Calculated properties

According to r²SCAN, Ge9N10 in P6_3/m, no. 176 has a mean atomic volume of 16 Å³/atom.
At the r2SCAN+rVV10 level, AuRh2S4 in P2/m shows a mean atomic volume of 21 Å³/atom.
At the r2SCAN+rVV10 level, Ga2BeGeAs4 in I-4, no. 82 shows a mean atomic volume of 21 Å³/atom.
At the r²SCAN level, Co16Si15As in R3, no. 146 (non-spin-polarized) shows a mean atomic volume of 11 Å³/atom.
At the r²SCAN level, ZnTlBO3 in P-1, no. 2 shows a mean atomic volume of 16 Å³/atom.
At the r2SCAN+rVV10 level, Nb3Al2SeI13 in P1, no. 1 shows a mean atomic volume of 37 Å³/atom.
According to r²SCAN, Ti7LaN8 in Fm-3m, no. 225 has a mean atomic volume of 11 Å³/atom.
According to r²SCAN, GaMo4Ti2 in Pnma, no. 62 (non-spin-polarized) has a mean atomic volume of 16 Å³/atom.
According to r2SCAN+rVV10, Ag4Ba4Cs in Pmmn, no. 59 has a mean atomic volume of 42 Å³/atom.
According to vdW-DF3-opt2, NbSCl in Pmmn, no. 59 has a mean atomic volume of 19 Å³/atom.
According to r2SCAN+rVV10, ThNa2N2 in P-3m1, no. 164 has a mean atomic volume of 16 Å³/atom.
At the r2SCAN+rVV10 level, SnPbK4Ge2 in I-4, no. 82 shows a mean atomic volume of 34 Å³/atom.
Measurements on AlN (P63mc) find a volume of 10.43 Å³/atom (diffraction). At the r2SCAN+rVV10 level, aluminum nitride (AlN) in P4/nmm, no. 129 shows a mean atomic volume of 12 Å³/atom.
At the HSE level, NbCsTeO6 in Ima2, no. 46 shows a mean atomic volume of 15 Å³/atom.
According to GGA-PBEsol, Re4ScSi2 in P4_2/mnm, no. 136 has a mean atomic volume of 15 Å³/atom.
According to r²SCAN, ordered Mg0.5Cd0.5BeTe2 in I-4, no. 82 has a mean atomic volume of 28 Å³/atom.
According to HSE, Al6Zn2Cu3Li3SeS13 in P2, no. 3 has a mean atomic volume of 19 Å³/atom.
At the r²SCAN level, Hf7Sc6NaN14 in R-3, no. 148 shows a mean atomic volume of 12 Å³/atom.
At the r²SCAN level, Ga4ZnCu11 in Cm, no. 8 shows a mean atomic volume of 12 Å³/atom.
At the r2SCAN+rVV10 level, Mg3Ag6P4S16 in Pc, no. 7 shows a mean atomic volume of 21 Å³/atom.
At the r²SCAN level, Ti12Zr4Cs8O35Te in P1, no. 1 shows a mean atomic volume of 18 Å³/atom.
At the r²SCAN level, Pd6B in C2, no. 5 shows a mean atomic volume of 14 Å³/atom.
At the r²SCAN level, ZrTh3Na8Te12 in C2, no. 5 shows a mean atomic volume of 33 Å³/atom.
According to r²SCAN, Ca2NiCu2 in Immm has a mean atomic volume of 19 Å³/atom.
According to r²SCAN, ScAuMgO3 in R3m, no. 160 has a mean atomic volume of 13 Å³/atom.
According to r²SCAN, Sn7Zr24PoO64 in P-43m, no. 215 has a mean atomic volume of 11 Å³/atom.
According to r²SCAN, Mo3W4Ta2 in P3m1, no. 156 has a mean atomic volume of 16 Å³/atom.
According to r²SCAN, Al4Ag3LaO12 in Im-3, no. 204 has a mean atomic volume of 10 Å³/atom.
According to r²SCAN, WTa2B2C2 in P6_3/mmc, no. 194 has a mean atomic volume of 11 Å³/atom.
According to r²SCAN, Hf6BaRbN9 in C2, no. 5 has a mean atomic volume of 15 Å³/atom.
According to HSE06+D3, Cd2(OH)SCl in R-3m has a mean atomic volume of 17 Å³/atom.
At the r²SCAN level, OsTlO4 in I4_1/a, no. 88 shows a mean atomic volume of 18 Å³/atom.